Computed values

With LAK, we obtain for Ti4AuC2Sb in P-6m2 (remark: doubtful: it includes the strain energy of another functional's geometry) a formation energy from the elements of -0.66 eV/atom.
With HSE, we obtain for platinum diselenide (PtSe2) in No. 58 a calculated bandgap of 0.00 eV. As measured, PtSe2 (1T, P-3m1) has a band gap of 0.62 eV (film, bilayer, scanning tunneling spectroscopy).
Calculations on Na4Zn intermetallic in No. 139 with AM05 (remark: without LO-TO splitting) yield a highest Γ-point phonon frequency of 154 cm^-1.
With GAM, we obtain for AlGa5P2As4 in No. 146 (remark: doubtful) an ε(0) of 13.6.
Calculations on hcp indium (relaxed from Cmcm) with HSE yield a calculated bandgap of 0.00 eV. In experiments on In (I4/mmm), the band gap is 0 eV (a metal, no gap).
With GGA-PBEsol, we obtain for Na4GaBr5 in I4/m a calculated Eg (direct) of 2.833 eV.
With GGA-PBEsol, we obtain for magnesium telluride (MgTe) in No. 8 a calculated bandgap of 2.37 eV. Experiment gives MgTe (F-43m) a band gap of 3.6 eV.
Calculations on Pt2Al3 in I4/mmm with PET-MAD-S 1.6 (machine-learned potential) yield a V/N of 14.8 Å³ per atom.